DFT (r2SCAN) predicts that CdMgSe2 (space group Cm, #8) has a maximum zone-centre phonon frequency ω_max of the modelled cell of 292.9 cm⁻¹ and a mixing enthalpy with respect to F-43m CdSe and F-43m MgSe of 1.216 meV/atom. DFT (PBEsol) gives Cd2SeTe3Zn2 (space group P3m1, #156) a G_Hill of 16.70 GPa, a Young's modulus E in the Hill approximation of 44.70 GPa, a single-crystal elastic constant C11 of 66.30 GPa, a single-crystal elastic constant C12 of 34.71 GPa, a single-crystal elastic constant C13 of 30.99 GPa and a single-crystal elastic constant C33 of 90.72 GPa. DFT (PBEsol) predicts that AgCo2Y (space group P4/mmm, #123) (at the lattice parameters of ScCo2Ag) has a calculated bandgap energy of 0.00 eV. DFT (r2SCAN) gives F6GaLa (space group R-3, #148) (remark: doubtful: the cell's symmetry or starting geometry may have kept it from a lower structure) a lowest optical phonon frequency at Γ (imaginary shown as negative) of -28.43 cm⁻¹. rev-vdW-DF2 predicts that HfZr2SiO8 (space group P-42m) (remark: doubtful: it includes the strain energy of another functional's geometry) has an E_f of -3.51 eV/atom. BEEF-vdW gives AgAsCaS4 (space group I-4, #82) a volume of 26.5 Å³/atom. DFT-LDA gives AuTa2Zr2 (space group I4/mmm, #139) a calculated bandgap energy of 0.00 eV. DFT (r2SCAN) predicts that Al8CuHg3 (space group Pm-3m, #221) has a volumetric mass density of 6.485 g/cm^3, a mean nearest-neighbour (NN) spacing of 2.553 Å, a cell parameter a of 6.088 Å, a mean interatomic distance between mercury and its 8 nearest neighbouring atoms of 2.681 Å and a mean interatomic distance between copper and its 8 nearest neighbouring atoms of 2.510 Å. DFT (PBEsol) predicts that CdLiNaO4Ti (space group I-4, #82) ((001) plane strained biaxially by +3%) (remark: without LO-TO splitting) has a highest phonon wavenumber at q = 0 (without LO–TO splitting) of 716 cm⁻¹. BEEF-vdW predicts that Mg2ScSn (space group P4/mmm, #123) has a volume of 22.0 Å³/atom. rVV10 gives cubic perovskite strontium ferrate(IV) ((110) plane strained biaxially by +1.5%) a volume of 11.7 Å³/atom. SevenNet-l3i5 (machine-learned potential) predicts that Cd3S2Se (space group Cmc21, #36) has a volume of 27.4 Å³/atom. HSE06+D3(BJ) gives CTe2 (space group R-3c) (remark: without LO-TO splitting) a highest phonon wavenumber at q = 0 (without LO–TO splitting) of 1156 cm⁻¹. optB86b-vdW gives Zn5SSe4 (space group R3m) (+2.4% biaxial strain in the (11-20) plane, other dimensions held) a calculated bandgap energy of 1.04 eV. In experiments on ZnS0.2Se0.8 (P63mc), the band gap is 2.84 eV (nanostructure, UV-vis absorption edge). r2SCAN-L gives Ga2Ru (space group Fddd, #70) ((100) plane strained biaxially by -1%) an energy relative to the unstrained structure of 3.729 meV/atom and a half-trace of the in-plane stress tensor (compression negative) of -3.589 GPa. PBE0 predicts that Cu2NiO4Si (space group P2/m, #10) (-0.8% strain applied along the [001] axis) has a calculated bandgap energy of 3.81 eV. optB86b-vdW gives IPRb4 (space group R-3m, #166) (remark: doubtful: it includes the strain energy of another functional's geometry) an E_f of -0.73 eV/atom. DFT (PBEsol) gives ZrVGa (space group P4/nmm) a volume of 16.8 Å³/atom. DFT-LDA gives Al2Ni3As (space group R-3m) a volume of 12.1 Å³/atom. DFT (PBEsol) predicts that PbGe2S2Se (space group Cmc21) (remark: without LO-TO splitting) has a highest phonon wavenumber at q = 0 (without LO–TO splitting) of 258 cm⁻¹. rVV10 predicts that BiSb2ScSe2Te4 (space group Pm, #6) ((010) plane strained biaxially by +1%) has an energy relative to the unstrained structure of 1.198 meV/atom and a half-trace of the in-plane stress tensor (compression negative) of 0.585 GPa. optB88-vdW gives InRh2V2Zn (space group P4mm, #99) (remark: doubtful) a density of electronic states g(E) within roughly 0.4 eV on either side of the Fermi level of 0.861 states/eV per atom. MS2 gives AgBGeO4 (space group I-4, #82) a calculated minimum direct band gap of 2.397 eV. MN15-L gives AgIrPt2 (space group Pmmm, #47) a density of electronic states g(E) within roughly 0.2 eV on either side of the Fermi level of 1.052 states/eV per atom and a Fermi-surface average of vF of 3.025 10⁵ m/s.